First-principles data

WC-type niobium mononitride, La atom occupying a Nb lattice site (LaNb), 1 out of 18; MACE-MPA-0 (machine-learned potential); substitution energy E_sub 2.51 eV
Sn5S6 [C2/m], (010)-oriented surface, film thickness 16.9 Å; HISS; IP 5.42 eV
Pd2F5 [P-1], neutral F vacancy (VF) (site 3 of 5), F-rich environment, 28 atoms per supercell; HSE06 (remark: doubtful: it includes the strain energy of another functional's geometry); formation energy 0.75 eV
KICl2 (potassium dichloroiodate(I)) [R-3m], neutral interstitial H atom (H(i)), 28-atom cell, chemical potentials of the pure elements; LDA (remark: doubtful: it includes the strain energy of another functional's geometry); formation energy -0.02 eV
Sr4SnO6 [R-3c], Pb atom occupying a Sn lattice site (PbSn), 1 out of 4; LDA (remark: doubtful: it includes the strain energy of another functional's geometry); substitution energy E_sub 2.72 eV
Hf3ZrN [Pm-3m], P atom occupying a N lattice site (PN), 1 out of 8; HSE06; electronic density of states near the Fermi level (within about 0.4 eV) 0.668 states/eV per atom
chalcopyrite magnesium silicon diphosphide, Re atom occupying a Mg lattice site (ReMg), 25% Re-doped; r2SCAN (remark: doubtful); total spin magnetic moment of the cell 0.417 μB; max. atomic spin moment m_s 0.156 μB
MgMoF6 [C2/m]; r²SCAN+D3(BJ); magnetic moment per atom 0.25 μ_B/atom
BaCu4As2 [R-3m], Sn atom occupying an As lattice site (SnAs), 1 out of 8; PBEsol; substitution energy E_sub 0.78 eV
Y4AsSe3 [Pm-3m], Te atom occupying a Se lattice site (TeSe), 1 out of 12; r2SCAN; cell length a 5.801 Å; average distance from the dopant site to its 6 nearest neighbors 3.012 Å; volumetric strain based on volume per atom 1.450 %
YTlGeBr6 [P312]; HSE06; calculated VBM–CBM gap 4.08 eV
Sc5Al3 [P4/mmm], (110) surface, 8.8 Å film; LDA; calculated VBM–CBM gap 0.00 eV
LT-TiPtGe, Br atom occupying a Ge lattice site (BrGe), 1 out of 8; r²SCAN+rVV10; substitution energy E_sub 3.75 eV
Fr4ZnP2 [R-3m], Si atom occupying a P lattice site (SiP), 1 out of 8; r²SCAN+D4; total spin magnetic moment of the cell 1 μB; max. atomic spin moment m_s 0.235 μB
Mg2MnGaN4 [Pmn2_1], (010)-oriented surface, film thickness 11.4 Å; SCAN; IP 3.64 eV
hexagonal YH3O3; PET-OMAD-S+D3(BJ) (machine-learned potential); cell volume per atom 8.2 Å^3/atom; vs observed: volume 8.59 Å³/atom (diffraction)
perovskite YRuO3, (001)-oriented surface, film thickness 10.2 Å; r2SCAN; electronic density of states near the Fermi level (within about 0.2 eV) 0.227 states/eV per atom; degree of spin polarisation around E_F -98.49 %
Fe2ZnAl [I-4m2], (100) surface, 7.2 Å film; mBEEF; electronic density of states near the Fermi level (within about 0.2 eV) 0.652 states/eV per atom; degree of spin polarisation around E_F -44.25 %; max. atomic spin moment m_s 2.813 μB
LiNbCoAl [F-43m]; r²SCAN+rVV10; cell volume per atom 12.9 Å^3/atom
Sr2AgBi [Fm-3m], (110)-oriented surface, film thickness 5.6 Å; optB86b-vdW (remark: doubtful: it includes the strain energy of another functional's geometry); surface energy γ 0.64 J m⁻²
Ir3PtCu4 [C2/m], Au atom occupying a Cu lattice site (AuCu) (next to 6 Cu and 6 Ir), 1 out of 16; r2SCAN; electronic density of states near the Fermi level (within about 0.4 eV) 1.055 states/eV per atom
TiCuGeSi [P4/nmm], (100)-oriented surface, film thickness 9.0 Å; CHGNet 0.3.0 (machine-learned potential); surface energy γ 1.02 J m⁻²
BaYCuS3 [Cmcm], Zn substituting for Cu, 1 in 6; r2SCAN; calculated largest energy gap near the Fermi level 1.470 eV; calculated energy gap between occupied and unoccupied states 0.000 eV
Sc7TaPt2Pd4Zn2 [Cm], pair arrangement: intermediate; HSE06; electronic density of states near the Fermi level (within about 0.4 eV) 0.522 states/eV per atom